{"formula": "In2SbCl", "sg": "Pmn21", "case": "-2% uniaxial strain along [010]", "xc": "TPSS", "calculated band gap [eV]": 0.25}
{"formula": "PbSiS4", "sg": "I-4", "xc": "B3PW91", "calculated band gap [eV]": 2.08}
{"formula": "Au1 S2 Sb1", "sg": "C2/c", "case": "keeping the AgSbS₂ lattice", "xc": "PBE", "average nearest-neighbor distance [Å]": 2.410, "mean radius of the first coordination shell around the gold site [Å]": 2.603}
{"formula": "Ga1 Li1 Mg2", "sg": "Fm-3m", "xc": "MACE-MPA-0 (machine-learned potential)", "compression modulus [GPa]": 32}
{"formula": "Be1 P2 S1 Sc2", "sg": "P-6m2", "xc": "GW (G0W0 from PBE)", "calculated band gap [eV]": 1.36}
{"formula": "Ge1 O8 Ti2 Zr1", "sg": "P2", "case": "[010] axis strained by +3%, remaining dimensions unchanged", "xc": "LDA", "energy relative to the unstrained structure [meV per atom]": 9.428, "σ (uniaxial, tension positive) [GPa]": 8.495}
{"formula": "iron triantimonide", "sg": "Im-3", "case": "uniaxial strain ε = -1.6% along [111]", "xc": "MACE-MPA-0 (machine-learned potential)", "average volume per atom [A^3/atom]": 23.7}
{"formula": "Fe1 Ge1 Ni2", "sg": "P4/mmm", "xc": "PBE", "remark": "not the ground state", "net magnetization [μ_B/atom]": 0.61}
{"formula": "Mn4GaAlB4", "sg": "Cmmm", "xc": "MACE-MPA-0 (machine-learned potential)", "remark": "without LO-TO splitting", "ω_max(Γ) [cm⁻¹]": 815}
{"formula": "nickel(II) oxide", "case": "freestanding sheet, -1.2% in-plane uniaxial strain perpendicular to the shortest lattice vector", "xc": "RPBE", "net magnetization [μ_B/atom]": 0.62}
{"formula": "barium hexaboride", "sg": "Pm-3m", "case": "-3.6% equibiaxial strain in (110)", "xc": "PBE", "average volume per atom [A^3/atom]": 10.5, "measured": "unstrained BaB6 (Pm-3m): volume = 11.11 Å³/atom (diffraction)"}
{"formula": "BiVSe2Te2", "sg": "P2/m", "xc": "PBE+D3(BJ)", "average DOS within approximately ±0.4 eV of the Fermi level [states/eV per atom]": 0.559, "largest local spin magnetic moment μ_spin [Bohr magnetons]": 1.135}